Compound & Space group & Case & Theory & Remark & Calculated smallest direct gap [eV] & measured \\
\hline
LiSrAs & P-6m2 & - & rSCAN & - & 1.290 & - \\
Al$_6$AsP$_5$ & P$\bar{4}$m2 & - & B3PW91 & - & 2.698 & - \\
BaSr2Tl3S3Cl3 & Cm & -1% biaxial strain in the (001) plane & r2SCAN+SOC & - & 3.029 & - \\
cubic Mg$_2$Si & - & - & r2SCAN0 & - & 3.559 & smallest direct gap = 2.17 eV \\
O$_6$Ru$_2$Sr & P$\bar{3}$1m & -4.5% (0001) biaxial strain & PBE0 & doubtful & 1.173 & unstrained O6Ru2Sr (P-31m): band gap = 0.4 eV (single crystal, 10 K, Ru L3 RIXS) \\
CaLi$_2$OS & P4/mmm & - & r²SCAN & - & 3.478 & - \\
CaI$_4$Sr & P2/m & +2% (100) biaxial strain & DFT-LDA & - & 3.428 & - \\
Sr2NaO2Br & R-3m & - & M08-HX & - & 5.345 & - \\
Ge$_3$SnTe$_4$ & R$\bar{3}$m & - & HSE & - & 0.365 & - \\
Sn2ZrS4Se2 & P3m1 & - & vdW-DF-cx & - & 1.090 & - \\
AlCdGaSe$_3$Te & P1 & +3% (100) biaxial strain & SOGGA11-X & - & 3.985 & - \\
LiHf2N3 & P-3m1 & - & HSE & - & 3.781 & - \\
H$_4$PdSr & Immm & [001]–[100] shear strain: +3% & evGW0@PBEsol & - & 3.249 & - \\
Ti2PtNiGe2 & R3m & +2% uniaxial strain along [0001] & LDA (VWN) & - & 1.160 & - \\
CMgN$_2$ & R$\bar{3}$m & uniaxial [0001] strain of -1% & GW (G0W0 from r2SCAN) & - & 6.688 & - \\
Sb2S3 & P21/c & +1.6% biaxial strain in the (010) plane & HISS+SOC & - & 2.655 & unstrained Sb2S3 (Pnma): smallest direct gap = 1.72 eV (single crystal, optical absorption) \\
Pb2GaNbO6 & I4/m & - & rMGGAC & - & 3.036 & - \\
ILaNa$_2$O$_6$ & R$\bar{3}$ & - & HSE & - & 4.629 & - \\
Br$_2$PtS & P2$_1$/m & -2% (100) biaxial strain & HSE & - & 2.256 & - \\
GeO$_4$Ti & Cmmm & uniaxial [001] strain of -1.5% & HSE & - & 2.923 & - \\
CsKLi$_2$Te$_4$Zr & P2 & in the unit cell of CsKLi$_2$ZrSe$_4$ & DD-RSH-CAM & - & 2.538 & - \\
Al$_3$Ga$_2$InP$_6$ & P$\bar{4}$m2 & at a pressure of 1.5 GPa & HSE & - & 2.307 & - \\
scheelite-type LuO$_4$V & - & -0.5% (110) biaxial strain & r2SCAN+D3(BJ)-ATM & - & 2.915 & unstrained LuO4V (I41/amd): band gap = 3.87 eV (luminescence excitation spectra) \\
RbAgSb2S4 & C2 & on the lattice of RbKSb2S4 & HSE & doubtful: a control may not isolate what it is meant to, or may not be quite as described & 2.377 & - \\
CdMgSSe & P3m1 & - & M06-SX & - & 2.328 & - \\
rubidium lithium aluminum fluoride (Rb$_{2}$LiAlF$_{6}$) & P$\bar{3}$m1, no. 164 & - & revTPSS & - & 7.326 & - \\
dehydroxylated pyrophyllite (Al$_2$O$_{11}$Si$_4$) & - & +2.25% biaxial (001) strain at constant perpendicular cell length & GW (G0W0 from PBEsol) & - & 7.074 & - \\
Cu2HgSnS2Te2 & Fmm2 & - & HISS & doubtful & 0.772 & - \\
Br$_2$ClRb$_3$ & Cmcm & - & r2SCAN+D3(BJ) & - & 4.952 & - \\
GeLi$_2$Se$_3$ & Imm2 & +2% biaxial (001) strain at constant perpendicular cell length & DD-RSH-CAM & - & 2.181 & - \\
low cristobalite (O$_2$Si) & - & +1% biaxial (001) strain at constant perpendicular cell length & HSE & - & 7.353 & unstrained O2Si (P42/mnm): optical gap = 8.75 eV (single crystal, 290 K, optical absorption threshold) \\
MnO$_3$Si & R$\bar{3}$ & in the unit cell of MnGeO$_3$ & BLYP & - & 2.453 & - \\